First-principles data

Task: estimate the an optimally tuned hybrid (PBE-based) result for AgHg2BS4 in I-42m.
Answer: tuned short-range Fock exchange fraction α 24.0 % and quadratic spread of the Wannier function used to tune the functional 2.21 Å²

Q: What does r2SCAN meta-GGA give for full-Heusler Ni₂TiSn?
A: The V/N is 13.9 Å3/atom.
Experiment gives it a volume of 14.11 Å³/atom (diffraction).

Q: What does G0W0 with spin-orbit coupling give for Lu₂MgO₄ in Fd3̄m?
A: The computed band gap is 5.96 eV.

Task: estimate the a fit to the RPA's screening (on r2SCAN's bands) result for Al4Sb3As in P-43m.
Answer: screening wave vector 1.14 Å⁻¹

Task: estimate the r2SCAN meta-GGA result for TiNbAl₅Si in P4/mmm.
Answer: mass density 4.12 g/cc, ΔE vs. competing phases 22 meV per atom, cohesive energy 4.65 eV/atom and Fermi-level density of states 0.33 per eV per atom

Task: estimate the r2SCAN meta-GGA result for Be₄₉C₁₇N₁₀ in Cm.
Answer: mass density 2.54 g/cc, ΔE vs. competing phases 50 meV per atom and cohesive energy 5.33 eV/atom

Task: estimate the r2SCAN+U+rVV10 result for nickel(II) chromate in R3̄.
Answer: formation energy from the elements -1.45 eV/atom

Q: What does r2SCAN meta-GGA give for YNi2Zn3 in P6/mmm?
A: The bulk modulus B0 is 116 GPa.

Task: estimate the RPBE result for MnSiAs2O6 in P-1 (compare: mixture).
Answer: volume V from the Hammer–Hansen–Nørskov functional (RPBE) 18.70 Å3/atom, RPBE formation energy -1.626 eV/atom and maximum atomic moment m_max at the RPBE level 3.95 Bohr magnetons

Q: What does r2SCAN meta-GGA give for Ir₁₆Al₁₆H in I4/mmm (ISPIN = 1)?
A: The mass density is 13.42 g/cc, the cohesive energy is 6.23 eV/atom and the Fermi-level density of states is 0.323 per eV per atom.

Task: estimate the r2SCAN+rVV10 result for LiZn₁₀GaGe₈Se₁₆S₁₂ in C2.
Answer: magnetic moment 0.00 Bohr magnetons per atom

Task: estimate the r2SCAN meta-GGA result for Nb2C in Pnnm.
Answer: modulus of rigidity (G) 123 GPa and Young's modulus (Y) 315 GPa

Task: estimate the r2SCAN meta-GGA result for AcPd5Si in P4/mmm.
Answer: magnetic moment 0.00 Bohr magnetons per atom

Q: What does r2SCAN meta-GGA give for KSrPtRuO₆ in P2₁/m?
A: The bulk modulus B0 is 50 GPa.

Q: What does r2SCAN+rVV10 give for the (110) surface of MgCdGe2As4 in I-4 (against: TiO2)?
A: The ionization potential (semilocal DFT) is 5.17 eV and the EA (semi-local DFT) is 4.39 eV.

Task: estimate the the study of a defect (r2SCAN, against HSE06's band edges) result for a vacant O site in orthorhombic strontium tin oxide in Pnma.
Answer: defect formation energy for a midgap Fermi level, minimized over the allowed atomic chemical potentials -0.19 eV

Task: estimate the HSE06 hybrid DFT result for Ba4O(O2)3 in C2/m.
Answer: formation energy from the elements -2.03 eV/atom

Task: estimate the r2SCAN meta-GGA result for KBa₃Hf₂NbO₁₀ in Amm2.
Answer: modulus of rigidity (G) 65 GPa and Young's modulus (Y) 163 GPa

Q: What does r2SCAN+rVV10 give for BaSrO₂(101̄7) surface in R3̄m?
A: The surface formation energy is 0.82 J/m2.

Task: estimate the r2SCAN+rVV10 result for Ga₄Ge₉P₁₀Te₃ in Pm3̄.
Answer: V/N 20.6 Å3/atom

Task: estimate the RPBE result for Eu₃GaO(1 0 1̄) surface in P2₁/m (remark: on (10−1), with the saddle 0.73 eV below the gas).
Answer: dissociative adsorption barrier of gas-phase N₂ (RPBE) 0.00 eV

Task: estimate the the study of a defect (r2SCAN+rVV10, against HSE06's band edges) result for a substitutional Cl impurity at the S site in Ag₁₂Ti₅SnS₁₈ in P3.
Answer: defect formation energy for a midgap Fermi level, minimized over the allowed atomic chemical potentials 0.14 eV

Q: What does the study of a defect (r2SCAN, against HSE06's band edges) give for the H interstitial in Mg₁₂TeS₁₁ in Pmmm?
A: The defect formation energy for a midgap Fermi level, minimized over the allowed atomic chemical potentials is 2.26 eV.

Task: estimate the r2SCAN meta-GGA result for Li₇Nb₉O₁₈ in P6̄2m.
Answer: mass density 5.53 g/cc, ΔE vs. competing phases 51 meV per atom, cohesive energy 6.12 eV/atom and Fermi-level density of states 0.12 per eV per atom

Q: What does RPBE give for Ti₃₃N₄₀(0 0 1) surface in P1̄ (slab: large)?
A: The adsorption energy of atomic hydrogen at the GGA-RPBE level is -0.68 eV, the adsorption energy of atomic chlorine at the GGA-RPBE level is -0.72 eV and the hydrogen adsorption energy minus chlorine adsorption energy calculated with the RPBE functional is 0.04 eV.

Task: estimate the r2SCAN meta-GGA result for a neutral vacant Mn site in Tc₂MnPd₃ in P6̄2m (Mn-rich growth conditions).
Answer: E_form 2.13 eV

Q: What does r2SCAN meta-GGA give for Zr₁₃Pd₁₁Cu₂Pb₁₃ in P1?
A: The V/N is 22.0 Å3/atom.

Q: What does DFT (PBEsol) give for NiAs-type BaO in P63/mmc (compare: structure)?
A: The volume calculated with the PBEsol functional is 19.87 Å3/atom and the PBEsol formation energy is -2.594 eV/atom.
Measurements on BaO (Fm-3m) find a formation enthalpy of -133.4 kcal/mol (heat of oxidation per mole of metal).

Q: What does r2SCAN meta-GGA give for NaTi₃Ru₃AlTe in I4̄m2?
A: The formation energy from the elements is -0.81 eV/atom.

Task: estimate the HSE06 hybrid DFT result for Rb₂Ba₂₂Si₈O₃₉ in P4/m.
Answer: computed band gap 3.28 eV

Task: estimate the r2SCAN meta-GGA result for CaRuSb in P4/nmm.
Answer: bulk modulus B0 74 GPa

Task: estimate the r2SCAN meta-GGA result for Tb₂PbO in P4/nmm.
Answer: formation energy from the elements -2.06 eV/atom